Simulation summary

- CO2 (C2), -2% biaxial strain in the (001) plane: PBEsol (remark: without LO-TO splitting) top optical phonon 1316 cm⁻¹ [measured: CO2 (alpha-CO2 (cubic), Pa-3): highest zone-centre phonon = 2344 cm⁻¹ (film, 65 K, infrared transmission spectroscopy)]